Simulation summary

compound  symmetry  case  theory  volume [Å³ per atom]  measured
Sr₂Lu₂O₅  P3̄m1, #164  -  r2SCAN  14.7  -
Bi₄O₅S  P4/mmm, #123  -  r²SCAN+rVV10  19.8  -
Ga₂RuO₆  Pnnm, #58  -  r2SCAN  12.0  -
MgNi5As4  P41  -  r²SCAN+rVV10  14.2  -
Sc2VTe4  Cm  -  r²SCAN+rVV10  27.4  -
Bi2RuO6  Cm  -  r²SCAN+rVV10  12.8  -
FeRe₂N₃  P4/mmm, #123  spin polarization neglected  r2SCAN  10.3  -
Ba5NiO2  P21/m  -  r2SCAN  42.9  -
K₃Na₂Sr₃Nb₄Mo₄O₂₄  C2, #5  -  r2SCAN  12.5  -
CoIr2S5  P-1  -  r²SCAN+rVV10  15.7  -
Zr₂TaW₃C₃  P4/mmm, #123  -  r2SCAN  13.7  -
CuNbO3(CO2)  P1  -  r²SCAN+rVV10  14.0  -
BaMo₂N₄  Cmc2₁, #36  spin polarization neglected  r2SCAN  14.2  -
Cs₅KAsI₃  P3m1, #156  -  r2SCAN  62.5  -
CuSn₂O₃  P1̄, #2  -  r²SCAN+rVV10  15.4  -
ZnAuF₃  P31m, #157  -  r2SCAN  13.6  -
Ca3Y2P4  C2/c  -  r2SCAN  25.3  -
SrSn₆  R3̄m, #166  spin polarization neglected  r²SCAN+rVV10  34.6  -
Ca₂GaSnN₃  P1̄, #2  -  r2SCAN  15.2  -
La2Sc3Ni5  P4/nmm  -  r2SCAN  18.5  -
SrY₂ZnO₅  P2₁/m, #11  -  r2SCAN  14.8  -
(AsF₃)(BF₃)  R3, #146  -  r²SCAN+rVV10  13.9  -
InSb (indium(III) antimonide)  P4₂/mnm, #136  -  r²SCAN+rVV10  36.6  InSb (F-43m): volume = 34.12 Å³/atom (diffraction)
Zn₂PdIrS₅  P1̄, #2  -  r²SCAN+rVV10  18.4  -